Computed values

## PbOsPAs [P3m1]
PBE results
frequency of the lowest Γ-point optical mode (negative values denote imaginary frequencies): 35.38 1/cm

## HfTi3N4 [C2/m], -1% biaxial strain in the (100) plane
PBE results
N(E) within ~0.2 eV of EF: 0.415 states/eV per atom
strain-induced change in total energy: 3.271 meV/atom
average in-plane stress (tensile positive): -5.142 GPa

## InNiPdCu [No. 216]
PBE results
D_calc: 9.671 g/cm^3
mean distance to the closest neighbouring atom: 2.676 angstrom
unit-cell edge length a: 6.179 angstrom
mean distance between the indium site and the 8 closest atoms: 2.676 angstrom

## CuF₂, 2D form, ε_biax = -1.2% in plane
PBEsol+U results
ionization potential (IP): 8.92 eV

## Ni₃Nb [No. 221]
RPBE results
N(E) within ~0.2 eV of EF: 1.648 states/eV per atom
average Fermi velocity: 1.528 10⁵ m/s
spin polarisation near the Fermi level: 38.38 %
maximum local spin moment: 0.286 μ_B

## Nb₂TaAsO₁₀ [No. 6]
PBEsol results
E_f: -2.26 eV/atom

## Co [No. 225], AFM stacking of FM (001) layers
PBEsol results
cell volume per atom: 9.8 Å³/atom
expt.: Co (Fm-3m): volume = 11.13 Å³/atom (291 K, diffraction)

## SnHfO₄ [No. 65], in the unit cell of GeSnO₄
LDA results
calculated minimum vertical band gap: 3.330 eV

## CoSe [No. 194], uniaxially strained by +1.5% along [0001]
PBEsol results
N(E) within ~0.2 eV of EF: 0.936 states/eV per atom
strain-induced change in total energy: 1.733 meV/atom
tension-positive uniaxial stress: 2.690 GPa

## ReMoSe4 [P21/m]
SCAN results
calculated energy band gap: 0.00 eV

## ordered Nb₀.₅Ta₀.₅O₂ [No. 14], P = 4 GPa
vdW-DF-cx results
N(E) within ~0.4 eV of EF: 0.725 states/eV per atom

## TiSF₂ [No. 123]
AM05 results
second-order elastic constant C33: 286.0 GPa
second-order elastic constant C44: 33.69 GPa
ν (Hill average): 0.277
longitudinal wave velocity of the polycrystalline aggregate: 7.721 km/s
polycrystalline shear wave velocity: 4.290 km/s
elastic-constant Debye temperature TD: 547.3 K

## quartz (SiO₂) [No. 154], ε_biax = -3% in the (0001) plane, all other strains zero
BKS (force field) results
remark: without LO-TO splitting
highest optical phonon frequency at Γ: 1230 1/cm
expt.: unstrained SiO2 (P3221): highest zone-centre phonon = 1157 cm⁻¹ (1.5 K, infrared reflectivity fit)

## In₄YN₅ [No. 139], in the unit cell of YSc₄N₅
r2SCAN results
remark: doubtful
frequency of the lowest Γ-point optical mode (negative values denote imaginary frequencies): 92.89 1/cm

## CrMo₃N₄ [No. 12], P = 10 GPa
LDA results
magnetic moment: 0.00 μ_B/atom

## ZnSiO₃ [No. 12]
LDA results
frequency of the lowest Γ-point optical mode (negative values denote imaginary frequencies): 47.76 1/cm

## Cs3ZnCl5 [I4/mcm]
RPBE results
remark: doubtful: it includes the strain energy of another functional's geometry
E_f: -1.70 eV/atom

## CsAu [Pm-3m]
PBEsol+SOC results
calculated minimum vertical band gap: 1.069 eV

## HgCaOS [No. 186], (0001) biaxial strain, ε = +0.8%
SevenNet-0 (machine-learned potential) results
remark: without LO-TO splitting
highest optical phonon frequency at Γ: 462 1/cm

## α-VNaO₃ [No. 15], (100) biaxial strain, ε = +0.5%
HSE06 results
calculated minimum vertical band gap: 4.844 eV
expt.: unstrained VNaO3 (C2/c): band gap = 3.1 eV (powder, 295 K, diffuse reflectance)

## Cr₃YSr₂O₈ [No. 123]
r2SCAN results
magnetic moment: 0.00 μ_B/atom

## MoSeTe [No. 186]
LDA results
remark: doubtful: it includes the strain energy of another functional's geometry
E_f: -0.50 eV/atom

## Al₂GaNP₂ [No. 119]
PET-OMAD-S (machine-learned potential) results
frequency of the lowest Γ-point optical mode (negative values denote imaginary frequencies): 107.9 1/cm

## Pt₃CoSi₄ [No. 6]
PBE results
N(E) within ~0.2 eV of EF: 0.289 states/eV per atom
Voigt–Reuss–Hill shear modulus: 80.06 GPa
Hill-averaged Young's modulus: 209.1 GPa

## vacancy-ordered double perovskite Rb₂TeCl₆
PBE results
remark: without LO-TO splitting
highest optical phonon frequency at Γ: 276 1/cm
expt.: highest zone-centre phonon = 300 cm⁻¹ (powder, Raman)

## NaLiMn2S4 [Pmm2], +0.5% biaxial strain in the (001) plane
SevenNet-l3i5 (machine-learned potential) results
remark: not the ground state
cell volume per atom: 17.9 Å³/atom

## ordered Mg₀.₂₅Zn₀.₇₅S₀.₂₅Se₀.₇₅ [No. 6], ε_biax = +2% in the (001) plane, all other strains zero
PBE0@PBE results
calculated energy band gap: 3.20 eV

## Ga3Al3Bi2N4 [Cm]
PET-OMat-S (machine-learned potential) results
E_f: -0.30 eV/atom

## double perovskite MoNiSr₂O₆ [No. 87], uniaxially strained by +3% along [100]
LDA+U results
maximum local spin moment: 1.775 μ_B
expt.: MoNiSr2O6 (I4/m): ordered moment = 1.88 μB (for Ni, at 20 K, by neutron diffraction, on a powder)

## BC8 Sn, uniaxially strained by +2% along [001]
GFN1-xTB (tight binding) results
cell volume per atom: 30.1 Å³/atom
expt.: unstrained Sn (I41/amd): volume = 27.06 Å³/atom (298 K, diffraction)

## antiperovskite InLa₃N, P = 1 GPa
LDA results
remark: without LO-TO splitting
highest optical phonon frequency at Γ: 344 1/cm

## ReTi₂NbS₈ [No. 156]
PBE+D3(BJ) results
D_calc: 4.829 g/cm^3
mean distance to the closest neighbouring atom: 2.422 angstrom
unit-cell edge length a: 3.279 angstrom
unit-cell parameter c: 23.31 angstrom
mean distance between the titanium site and the 6 closest atoms: 2.420 angstrom